Computed values

Within HISS, V₂MoMn in P4/mmm is found to have a volume of 13 Å³/atom.

Mn₂AlIn₃ in Fmmm was studied in HSE06 hybrid DFT, where its volume equals 23 Å³/atom.

TiSn3S6Te2 in P3m1 was studied in optB88-vdW, where its volume equals 25 Å³/atom.

Within DFT-LDA, MnCu2Al Heusler alloy in Fm-3m is found to have a volume of 12 Å³/atom. In experiments on it, the volume is 13.17 Å³/atom (diffraction).